When K3NaMo2O8 [C2/c, no. 15] is calculated with DFT-r2SCAN, the gap slope with pressure is -34.2 meV/GPa, the theoretical gap slope with log volume is 1.02 eV, the theoretical least direct gap slope with log volume is 0.62 eV and the hydrostatic bulk modulus is 29.8 GPa. We ran r2SCAN+rVV10 on Hf(SeO3)2 [R3, no. 146] and found that its gap slope with pressure is -90.7 meV/GPa, its theoretical gap slope with log volume is 2.26 eV, its theoretical least direct gap slope with log volume is 0.74 eV and its hydrostatic bulk modulus is 24.9 GPa. When AgTaF6 [P-31c, no. 163] is calculated with DFT-r2SCAN, the gap slope with pressure is -115 meV/GPa, the theoretical gap slope with log volume is 1.06 eV, the theoretical least direct gap slope with log volume is 1.01 eV and the hydrostatic bulk modulus is 9.2 GPa. When PdSO4 [C2/c, no. 15] is calculated with DFT-r2SCAN, the gap slope with pressure is 26.9 meV/GPa, the theoretical gap slope with log volume is -0.49 eV, the theoretical least direct gap slope with log volume is -0.55 eV and the hydrostatic bulk modulus is 18.4 GPa. When K3GaSe3 [P2_1/c, no. 14] is calculated with r2SCAN+rVV10, the gap slope with pressure is 161 meV/GPa, the theoretical gap slope with log volume is -3.01 eV and the hydrostatic bulk modulus is 18.7 GPa. When Sr3MgSi2O8 [P-3m1, no. 164] is calculated with DFT-r2SCAN, the gap slope with pressure is 64.6 meV/GPa, the theoretical gap slope with log volume is -7.13 eV, the theoretical least direct gap slope with log volume is -6.14 eV and the hydrostatic bulk modulus is 110 GPa. When BaSrBiSbO6 [F-43m, no. 216] is calculated with DFT-r2SCAN, the gap slope with pressure is 12.1 meV/GPa, the theoretical gap slope with log volume is -1.66 eV, the theoretical least direct gap slope with log volume is -2.94 eV and the hydrostatic bulk modulus is 136 GPa. When TiV15O24 [P1] is calculated with r2SCAN+U, the gap slope with pressure is -3.5 meV/GPa, the theoretical gap slope with log volume is 0.77 eV, the log moment slope with log volume is 0.30 and the hydrostatic bulk modulus is 218 GPa. We ran DFT-r2SCAN on HfTi2Ni4Sb4 [I-42m, no. 121] and found that its gap slope with pressure is 5.0 meV/GPa, its theoretical gap slope with log volume is -0.62 eV, its theoretical least direct gap slope with log volume is -0.58 eV and its hydrostatic bulk modulus is 124 GPa. We ran DFT-r2SCAN on Ca2Hf7O16 [R-3] and found that its gap slope with pressure is 0.1 meV/GPa, its theoretical gap slope with log volume is -0.02 eV and its hydrostatic bulk modulus is 195 GPa. Measurements on MgSO4·H2O (C2/c) find a bulk modulus of 48.1 GPa (high-pressure XRD). When MgSO4·H2O [C2/c] is calculated with DFT-r2SCAN, the gap slope with pressure is 104 meV/GPa, the theoretical gap slope with log volume is -5.52 eV, the theoretical least direct gap slope with log volume is -5.52 eV and the hydrostatic bulk modulus is 53.1 GPa. When ZrC5H5Br3 [P-1, no. 2] is calculated with r2SCAN+rVV10, the gap slope with pressure is -51.4 meV/GPa, the theoretical gap slope with log volume is 0.78 eV, the theoretical least direct gap slope with log volume is 0.56 eV and the hydrostatic bulk modulus is 15.2 GPa. Experiment gives FeTiO3 (ilmenite, R-3) a bulk modulus of 170 GPa. We ran r2SCAN+U on FeTiO3 [Cc, no. 9] and found that its gap slope with pressure is -13.7 meV/GPa, its theoretical gap slope with log volume is 2.43 eV, its theoretical least direct gap slope with log volume is 2.83 eV, its log moment slope with log volume is 0.05 and its hydrostatic bulk modulus is 178 GPa. When C12H9FN2O [Cc, no. 9] is calculated with r2SCAN+rVV10, the gap slope with pressure is -53.1 meV/GPa, the theoretical gap slope with log volume is 0.63 eV, the theoretical least direct gap slope with log volume is 0.47 eV and the hydrostatic bulk modulus is 11.9 GPa. When LaCoN3 [P-1, no. 2] is calculated with DFT-r2SCAN, the gap slope with pressure is -30.9 meV/GPa, the theoretical gap slope with log volume is 1.90 eV, the theoretical least direct gap slope with log volume is 1.05 eV, the log moment slope with log volume is 10.5 and the hydrostatic bulk modulus is 61.6 GPa. We ran r2SCAN+U on Sr2NiIrO6 [P2_1/c, no. 14] and found that its gap slope with pressure is -2.5 meV/GPa, its theoretical gap slope with log volume is 0.38 eV, its theoretical least direct gap slope with log volume is 0.35 eV, its log moment slope with log volume is 0.15 and its hydrostatic bulk modulus is 150 GPa. We ran DFT-r2SCAN on Sr2PdO4 [Pbam, no. 55] and found that its gap slope with pressure is 7.2 meV/GPa, its theoretical gap slope with log volume is -0.75 eV, its theoretical least direct gap slope with log volume is -1.32 eV and its hydrostatic bulk modulus is 105 GPa. Experiment gives CsCuCl3 (P6122) a bulk modulus of 17 GPa (distorted hexagonal perovskite, 300 K, synchrotron powder XRD in diamond anvil cell). When hexagonal CsCuCl3 [P6_122, no. 178] is calculated with r2SCAN+rVV10, the gap slope with pressure is -122 meV/GPa, the theoretical gap slope with log volume is 2.36 eV, the theoretical least direct gap slope with log volume is 2.09 eV, the log moment slope with log volume is 0.11 and the hydrostatic bulk modulus is 19.3 GPa. We ran DFT-r2SCAN on MnV4Se8 [F-43m] and found that its gap slope with pressure is 4.3 meV/GPa, its theoretical gap slope with log volume is -0.26 eV, its theoretical least direct gap slope with log volume is -0.26 eV, its log moment slope with log volume is 0.33 and its hydrostatic bulk modulus is 61.4 GPa. When Tl3La2BiS6 [C2/m, no. 12] is calculated with r2SCAN+rVV10, the gap slope with pressure is -52.8 meV/GPa, the theoretical gap slope with log volume is 2.47 eV and the hydrostatic bulk modulus is 46.8 GPa. When Na4(SeO4)2·3H2O [Fdd2, no. 43] is calculated with DFT-r2SCAN, the gap slope with pressure is 51.3 meV/GPa, the theoretical gap slope with log volume is -1.70 eV, the theoretical least direct gap slope with log volume is -1.68 eV and the hydrostatic bulk modulus is 33.2 GPa. When Cs2Hg3Ge2S8 [P-1] is calculated with r2SCAN+rVV10, the gap slope with pressure is 51.9 meV/GPa, the theoretical gap slope with log volume is -1.02 eV, the theoretical least direct gap slope with log volume is -1.02 eV and the hydrostatic bulk modulus is 19.7 GPa. When PrBi2O4Cl [P4/mmm, no. 123] is calculated with DFT-r2SCAN (remark: 4f levels left out), the gap slope with pressure is -23.3 meV/GPa, the theoretical gap slope with log volume is 1.53 eV, the theoretical least direct gap slope with log volume is 2.63 eV and the hydrostatic bulk modulus is 65.5 GPa. When CH6N8O5 [P2_1/m, no. 11] is calculated with r2SCAN+rVV10, the gap slope with pressure is -179 meV/GPa, the theoretical gap slope with log volume is 3.36 eV, the theoretical least direct gap slope with log volume is 3.37 eV and the hydrostatic bulk modulus is 18.8 GPa. When GaRhTaO6 [P42nm] is calculated with DFT-r2SCAN, the gap slope with pressure is -1.1 meV/GPa, the theoretical gap slope with log volume is 0.26 eV, the theoretical least direct gap slope with log volume is 0.09 eV, the log moment slope with log volume is 0.14 and the hydrostatic bulk modulus is 241 GPa. Measurements on SnWO4 (Pnna) find a bulk modulus of 73.6 GPa (synchrotron powder XRD in a diamond-anvil cell). When orthorhombic SnWO4 is calculated with DFT-r2SCAN, the gap slope with pressure is -105 meV/GPa, the theoretical gap slope with log volume is 8.63 eV, the theoretical least direct gap slope with log volume is 7.23 eV and the hydrostatic bulk modulus is 82.3 GPa. When Tb4N2Se3 [C2/m, no. 12] is calculated with DFT-r2SCAN (remark: 4f levels left out), the gap slope with pressure is -49.6 meV/GPa, the theoretical gap slope with log volume is 3.53 eV, the theoretical least direct gap slope with log volume is 3.75 eV and the hydrostatic bulk modulus is 71.2 GPa. We ran DFT-r2SCAN on GaTaO4 [C2/m, no. 12] and found that its gap slope with pressure is 11.2 meV/GPa, its theoretical gap slope with log volume is -2.10 eV, its theoretical least direct gap slope with log volume is -2.60 eV and its hydrostatic bulk modulus is 188 GPa. We ran DFT-r2SCAN on Ba2PdZrO6 [Fm-3m, no. 225] and found that its gap slope with pressure is 25.6 meV/GPa, its theoretical gap slope with log volume is -4.23 eV, its theoretical least direct gap slope with log volume is -4.23 eV and its hydrostatic bulk modulus is 165 GPa. We ran DFT-r2SCAN on Ge2Nb2O7 [P2_1, no. 4] and found that its gap slope with pressure is -65.7 meV/GPa, its theoretical gap slope with log volume is 4.61 eV, its theoretical least direct gap slope with log volume is 4.54 eV and its hydrostatic bulk modulus is 70.1 GPa. When Y3InS6 [Cmc21] is calculated with DFT-r2SCAN, the gap slope with pressure is -24.1 meV/GPa, the theoretical gap slope with log volume is 1.61 eV, the theoretical least direct gap slope with log volume is 2.17 eV and the hydrostatic bulk modulus is 66.8 GPa. When Rb3NaV2O7 [C2/m] is calculated with DFT-r2SCAN, the gap slope with pressure is 18.4 meV/GPa, the theoretical gap slope with log volume is -0.62 eV, the theoretical least direct gap slope with log volume is -0.59 eV and the hydrostatic bulk modulus is 33.6 GPa.